Simulation summary

We ran DFT (PBEsol) on NbBaP₂O₈ [#164] (+3.38% shear deformation between [0001] and [11̄00]) and found that its energy relative to the unstrained structure is 2.133 meV/atom and its shear stress σs is 1.352 GPa.

When AsRhF₆ [#148] is calculated with PBEsol+DMFT, the largest lasting magnetic moment of any d shell in the paramagnetic regime is 0.046 μB and the largest unscreened (instantaneous) d-shell local moment is 0.795 μB.

When GaInFe₆B [#174] (FM ordering) is calculated with r2SCAN meta-GGA, the formation energy is -0.02 eV per atom.

We ran HSE06 hybrid DFT on palladium(II) selenide [#194] and found that its theoretical energy gap is 0.00 eV. In experiments on PdSe (B34, P42/m), the band gap is 0.2 eV (polycrystal, thermal gap, n-type).

When Ru₃WNbV [#99] ((001) biaxial strain, ε = +1.6%) is calculated with r2SCAN meta-GGA, the lattice constant a is 2.964 Å, the cell length c is 10.21 Å, the ρ_calc is 11.68 g/cc, the mean distance to the closest neighbouring atom is 2.622 Å, the minimum first-shell distance around Ru is 2.506 Å and the ε⊥ (normal to the (001) plane) is -1.584 %.

When TaW [#67] (cell parameters taken from WMo) is calculated with SCAN (remark: doubtful), the average Fermi velocity is 6.533 10⁵ m/s.

We ran PET-OMat-S (machine-learned potential) on RhNb₂ [#69] and found that its formation energy is -0.22 eV per atom.

When V₅Se₄ [#87] is calculated with PBEsol+DMFT, the largest lasting magnetic moment of any d shell in the paramagnetic regime is 0.391 μB, the largest unscreened (instantaneous) d-shell local moment is 1.941 μB and the mass enhancement m*/m is 1.428.

When CuRhMg₂O₆ [#146] (under uniaxial strain of +2% in the [112̄0] direction) is calculated with DFT (PBEsol) (remark: doubtful: the average over energy may be far from the value at the Fermi level itself, and can even change the other way), the density of states N(E) averaged over approximately EF ± 0.2 eV is 0.662 states/eV per atom.

When RhPbBaGe₂ [#107] is calculated with DFT-LDA, the theoretical energy gap is 0.00 eV.

We ran r2SCAN+D4 on 3R-CuLaO₂ ((101̄0) biaxial strain, ε = +1.6%) and found that its electron effective mass m* is 0.78 mₑ.

When Rb₂I₃BrF₂ [#38] (Amm2-type order, 0% pairs of dissimilar atoms) is calculated with optB88-vdW (remark: doubtful: it includes the strain energy of another functional's geometry), the energy relative to the ordered I4mm structure is 17.68 meV/atom.

When RhV [#123] is calculated with WC, the mean atomic volume is 13.3 Å³/atom. Measurements on it find a volume of 13.58 Å³/atom (diffraction).

We ran DFT-LDA on CrMoRu6 [P-6m2] and found that its density of states N(E) averaged over approximately EF ± 0.2 eV is 1.019 states/eV per atom.

We ran HSE06 hybrid DFT on LaMnAl6 [P4/mmm] (no spin) and found that its theoretical energy gap is 0.00 eV.

We ran rVV10 on PbSrCl₆ [#166] and found that its lowest q = 0 optical phonon frequency ν_opt (minus sign if imaginary) is -46.54 cm^-1.